DFT results

Within PBE+D3, the (11-20) surface of GaAlN2 (P3m1) (6.3 Å film) is found to have a calculated E_g (direct) of 2.259 eV. BSbO₄ (I4̄) was studied in HSE06@PBE, where its calculated E_g (direct) equals 4.891 eV. HfTiO4 (C2) was studied in DFT-PBE, where its calculated E_g (direct) equals 2.905 eV. the Al₂CO(112̄0) surface (P6̄m2) (3.5 Å thick layer) was studied in DFT-r2SCAN, where its calculated E_g (direct) equals 2.849 eV. the ScCu₃In₂O₆(010) surface (C2/m) (14.8 Å thick layer) was studied in DFT-HSE06, where its calculated E_g (direct) equals 1.732 eV. LiCuBr₂ (Pmn2₁) was studied in DFT-PBE, where its calculated E_g (direct) equals 1.512 eV. Within PBE0@PBE, the zinc-blende SiGe(110) surface (F4̄3m) (15.7 Å film with H-terminated surfaces) is found to have a calculated E_g (direct) of 2.088 eV. Within DFT-PBE, Ga₄GeS₈ (C2/m) is found to have a calculated E_g (direct) of 0.824 eV. Within revPBE+D3(BJ), an atomically thin sheet of InGaSe₂ (R3m) (1L nanosheet) is found to have a calculated E_g (direct) of 1.763 eV. Within DFT-PBE, the InAlO₃(001) surface (C2/m) (17.6 Å thick layer) is found to have a calculated E_g (direct) of 1.001 eV. Within GLLB-SC, an atomically thin sheet of BiTeCl (P6₃mc) (3-layer-thick film) is found to have a calculated E_g (direct) of 1.364 eV. In experiments on bulk BiTeCl (polar hexagonal layered, P63mc), the band gap is 0.7 eV (optical spectroscopy). the InAlP₂(100) surface (Pmn2₁) (4.0 Å thick layer) was studied in DFT-HSE06, where its calculated E_g (direct) equals 2.993 eV. When Al0.5In0.5P (alloy, F-43m) is measured, the smallest direct gap is 2.61 eV (film, 6e+17 carriers per cm³, p-type cladding layer in laser structure, photoreflectance).